DFT results

When CoRuO3 in C2/m is calculated with r²SCAN+U, the mean atomic volume is 11.6 Å³/atom. We ran DFT-r2SCAN on AlClF4 in P21/c and found that its mean atomic volume is 13.7 Å³/atom. We ran DFT-r2SCAN on tantalum diantimonide (TaSb$_{2}$) in C2/m and found that its mean atomic volume is 22.7 Å³/atom. When PrFeO$_{3}$ in Pnma is calculated with r²SCAN+U, the mean atomic volume is 12.1 Å³/atom. Experimentally, PrFeO3 (Pnma) has a volume of 11.90 Å³/atom (diffraction). We ran DFT-r2SCAN on ScPt2Al4 in R-3m and found that its mean atomic volume is 16.3 Å³/atom. We ran DFT-r2SCAN on SrCaGe2O6 in Pmc21 and found that its mean atomic volume is 10.8 Å³/atom. When L10 NiPd is calculated with DFT-r2SCAN, the mean atomic volume is 12.9 Å³/atom. When BeAl36F37 in P3 (no spin) is calculated with DFT-r2SCAN, the mean atomic volume is 12.9 Å³/atom. When β-KSiH3 in Pnma is calculated with DFT-r2SCAN, the mean atomic volume is 15.8 Å³/atom. As measured, KSiH3 (Pnma) has a volume of 16.26 Å³/atom (diffraction). When C1b MnAuSn is calculated with DFT-r2SCAN, the mean atomic volume is 21.3 Å³/atom. When GdO4Zr in P-1, no. 2 is calculated with DFT-r2SCAN, the mean atomic volume is 12.3 Å³/atom. We ran DFT-r2SCAN on Na3Os2Sb5 in P21/c and found that its mean atomic volume is 26.1 Å³/atom. We ran DFT-r2SCAN on TiWO$_{4}$ in C2/m and found that its mean atomic volume is 10.7 Å³/atom. When La2Cr2B3 in P-1 is calculated with DFT-r2SCAN, the mean atomic volume is 15.9 Å³/atom. When SrCuAsF7 in P-1 is calculated with DFT-r2SCAN, the mean atomic volume is 14.4 Å³/atom. When BaNb$_{2}$Co$_{2}$As$_{4}$ in Amm2 is calculated with DFT-r2SCAN, the mean atomic volume is 20.7 Å³/atom. We ran DFT-r2SCAN on KBiIrO$_{6}$ in P312 and found that its mean atomic volume is 16.7 Å³/atom. We ran r²SCAN+rVV10 on MgZrTe$_{3}$ in C2/m and found that its mean atomic volume is 32.6 Å³/atom. When Ti2O3(SO4) in P2/c is calculated with r²SCAN+rVV10, the mean atomic volume is 10.9 Å³/atom. When SrMo$_{2}$O$_{6}$ in P2$_{1}$/c is calculated with DFT-r2SCAN, the mean atomic volume is 14.2 Å³/atom. We ran DFT-r2SCAN on Ti$_{4}$NbAl in P2$_{1}$/m and found that its mean atomic volume is 17.1 Å³/atom. We ran DFT-r2SCAN on LaPO4 in P213 and found that its mean atomic volume is 13.6 Å³/atom. In experiments on LaPO4 (P21/c), the volume is 12.79 Å³/atom (diffraction). We ran DFT-r2SCAN on FeIr$_{3}$Al$_{2}$ in P$\bar{3}$m1 and found that its mean atomic volume is 13.5 Å³/atom. We ran DFT-r2SCAN on cesium metaphosphate (CsPO$_{3}$) in Cmce and found that its mean atomic volume is 18.8 Å³/atom. When Ba2Ca3O5 in P21/m is calculated with DFT-r2SCAN, the mean atomic volume is 16.7 Å³/atom. We ran r²SCAN+U on Fe2TiO5 in Pm and found that its mean atomic volume is 14.7 Å³/atom. As measured, Fe2TiO5 (C2/c) has a volume of 10.43 Å³/atom (diffraction). When RuIrTaSe$_{6}$ in Pmn2$_{1}$ is calculated with r²SCAN+rVV10, the mean atomic volume is 21.4 Å³/atom. We ran DFT-r2SCAN on V$_{2}$CuSn in P4/nmm and found that its mean atomic volume is 15.6 Å³/atom. We ran r²SCAN+rVV10 on GaBAs$_{2}$ in I$\bar{4}$2d and found that its mean atomic volume is 17.6 Å³/atom. When LiAgZr$_{2}$N$_{2}$S$_{2}$ in Pm is calculated with DFT-r2SCAN, the mean atomic volume is 16.5 Å³/atom. We ran r²SCAN+rVV10 on NiCoMoS4 in P-42m and found that its mean atomic volume is 19.0 Å³/atom. We ran DFT-r2SCAN on AlCo<sub>4</sub>Ce in Cmmm and found that its mean atomic volume is 14.7 Å³/atom.